DFT results

* CuNi3Zn4 (I4/mmm), +1.6% biaxial strain in the (001) plane: r²SCAN lattice constant a 5.393 Å, lattice constant c 6.539 Å, density 8.751 g/cm³, mean distance to the nearest neighbour 2.512 Å, shortest distance from Cu to its first shell of neighbours 2.512 Å, longest distance from Cu to its first shell of neighbours 2.697 Å
* TaTi2VO8 (#47), on the lattice of TaTi2NbO8: GGA-PBEsol density of states within about 0.4 eV of the Fermi level 0.437 states/eV per atom, spin polarisation near the Fermi level 60.71 %, largest spin moment on one atom 1.340 μB
* TiSi2-type TiGe2: GGA-PBEsol formation energy -0.53 eV/atom
* L12 FeNi3 (#221): GGA-PBE lowest optical phonon at the zone centre (negative if imaginary) 196.9 cm⁻¹
* FePd (R-3m): vdW-DF-C09 density of states within about 0.2 eV of the Fermi level 0.829 states/eV per atom, mean Fermi velocity 3.933 10⁵ m/s, spin polarisation near the Fermi level -67.83 %, largest spin moment on one atom 2.881 μB [measured: FePd (CuAuI type, P4/mmm): ordered moment 2.85 μB (for Fe)]
* Nb2CN (#65), P4/mmm order: WC (remark: doubtful: it includes the strain energy of another functional's geometry) energy relative to the Amm2 order 4.084 meV/atom
* WSSe (#164), -1.5% biaxial strain in the (0001) plane: GFN1-xTB (tight binding) volume 17.5 Å³/atom
* AgCuO4 (#38), at 5 GPa: GGA-PBEsol volume 9.8 Å³/atom
* Si5C4Ge (#160), at 8 GPa: GGA-PBEsol change in volume -4.565 %
* InGa3AlSb5 (#160), +1% biaxial strain in the (0001) plane: revTPSS volume 30.6 Å³/atom
* Si2Bi3PO14 (#1): GGA-PBEsol density 6.058 g/cm³, mean distance to the nearest neighbour 1.760 Å, lattice constant a 5.205 Å, lattice constant b 6.254 Å, lattice constant c 8.029 Å, mean distance from the Bi site to its 4 nearest neighbours 2.103 Å
* TiSi (Cmmm), +1.12% shear strain between [010] and [001]: DFT-LDA (remark: without LO-TO splitting) highest zone-center phonon 371 cm-1
* CdSeO4 (#63), on the lattice of ZnSeO4: GGA-PBE calculated band gap 2.09 eV
* Mg3ZnF8 (#47): SevenNet-l3i5+D3(BJ) (machine-learned potential) (remark: without LO-TO splitting) highest zone-center phonon 512 cm-1
* Cu2Al2SSe3 (#5), on the lattice of Cu2Ga2SSe3: HSE calculated band gap 2.19 eV
* Al4PAs2Sb (#25), +2.4% uniaxial strain along [100], other dimensions held: rSCAN energy relative to the unstrained cell 5.617 meV/atom, uniaxial stress, positive in tension 3.124 GPa
* GeSiN2O (#8): GGA-PBE lattice constant a 5.688 Å, lattice constant b 9.200 Å, lattice constant c 5.047 Å, density 3.640 g/cm³, mean distance to the nearest neighbour 1.730 Å, β of the conventional cell 90.52 °
* BaYAs (#139): GGA-PBEsol lowest optical phonon at the zone centre (negative if imaginary) -41.49 cm⁻¹
* ZrC (#194): PET-OMat-S (machine-learned potential) shear modulus (Hill average) 72.76 GPa, Young's modulus (Hill average) 190.7 GPa [measured: ZrC (Fm-3m): Young's modulus 400 GPa (298 K); ZrC (NaCl type, Fm-3m): shear modulus 165 GPa]
* Ag3Zn3Ge2 (Pmm2), +2.4% biaxial strain in the (001) plane: PBE+D3 density of states within about 0.2 eV of the Fermi level 0.350 states/eV per atom
* Zr3Mn2Ga6 (Pmmn): GGA-PBE magnetic moment 0.35 μB/atom
* Li2HgSiTe4 (#121): GGA-PBEsol (remark: without LO-TO splitting) highest zone-center phonon 375 cm-1
* Fe13Sn3 (Pm-3m): GGA-PBEsol density 8.952 g/cm³, mean distance to the nearest neighbour 2.466 Å, lattice constant a 5.855 Å, mean distance from the Sn site to its 8 nearest neighbours 2.586 Å
* Sn2GeSiO6 (#146): GGA-PBE hole mass (harmonic mean over directions) 0.500 m_e
* MnSi2 (#139): DFT-LDA volume 11.3 Å³/atom
* HfNbO4 (#88): GGA-PBEsol (remark: doubtful) density of states within about 0.4 eV of the Fermi level 0.628 states/eV per atom
* Ir2Mn4O9 (P-3c1): PBE+U formation energy -1.63 eV/atom
* Zn2SnGeN4 (#7), at 5 GPa: GGA-PBE lattice constant a 5.339 Å, lattice constant b 5.654 Å, lattice constant c 8.458 Å, density 6.337 g/cm³, mean distance to the nearest neighbour 1.934 Å, shortest distance from Ge to its first shell of neighbours 1.867 Å
* zinc-blende GaP (F-43m): GFN1-xTB (tight binding) volume 22.5 Å³/atom [measured: volume 20.24 Å³/atom (diffraction)]
* SnTiS4 (#10): DFT-LDA calculated band gap 0.00 eV
* Nb2S3Se (#164), P-3m1 order with 5% unlike pairs: GFN1-xTB (tight binding) density of states within about 0.4 eV of the Fermi level 1.005 states/eV per atom, energy relative to the P3m1 order with 20% unlike pairs 7.057 meV/atom
* LiY3S3TeSe (#174): SevenNet-0 (machine-learned potential) formation energy -1.43 eV/atom